formula; space group; case; theory; remark; result; observed
tetragonal CuMgTi; P4/nmm, tetragonal; -; r²SCAN; -; volume 16.3 Å³/atom; -
orthorhombic B2Hf2O7; Pnma, orthorhombic; -; HSE06, of the electrons alone, at long wavelengths; -; "refractive index 1.930; birefringence 0.039"; -
NbTeSeI2; P-1; -; r²SCAN+D4; -; theoretical least direct gap 0.68 eV; -
tetragonal Bi2GeO8S; I-4, tetragonal; -; HSE; -; formation energy -1.34 eV/atom; -
orthorhombic HfSe4Sr2(121) surface; Pbam, orthorhombic; -; r²SCAN+rVV10; -; surface energy 0.67 J/m2; -
hexagonal NNb; P-62m, hexagonal; -; r²SCAN; -; bulk modulus 300 GPa; NNb (hexagonal epsilon-NNb, P63/mmc): bulk modulus = 360 GPa (powder, synchrotron XRD in diamond-anvil cell)
orthorhombic La2N4W; Aea2, orthorhombic; -; r²SCAN; -; theoretical band gap 1.23 eV; -
cubic Hf3N4Sc; Pm-3m, cubic; -; LDA; -; volume 11.0 Å³/atom; -
monoclinic Ba2In2Se5; C2/c, monoclinic; -; r²SCAN+rVV10; -; net magnetic moment 0.00 μB/atom; -
orthorhombic PbPd2Sm; Pmma, orthorhombic; -; r²SCAN; 4f moments left out; net magnetic moment 0.00 μB/atom; -
monoclinic Ca3Ge3Zn; C2/m, monoclinic; -; r²SCAN; -; mean energy of a set of vacancies 0.41 eV; -
Ac3O4; I-43d; -; r²SCAN; -; "density 10.29 g/cm³; energy above competing phases 274 meV/atom; cohesive energy 6.29 eV/atom; states at Fermi level 0.63 per eV per atom"; -
cubic Be3Sb2; Ia-3, cubic; nonmagnetic calculation; r²SCAN; -; "density 4.70 g/cm³; cohesive energy 3.03 eV/atom; states at Fermi level 0.012 per eV per atom"; -
tetragonal Ni3Pt2Te; P4/nmm, tetragonal; -; r²SCAN; the magnetic order is undecided; net magnetic moment 0.42 μB/atom; -
KAl5Sb4Te2; I-4m2; (001) surface; r²SCAN+rVV10; may be polar; surface energy 0.74 J/m2; -
triclinic AsHgIO3; P-1, triclinic; -; HSE; -; theoretical band gap 2.31 eV; -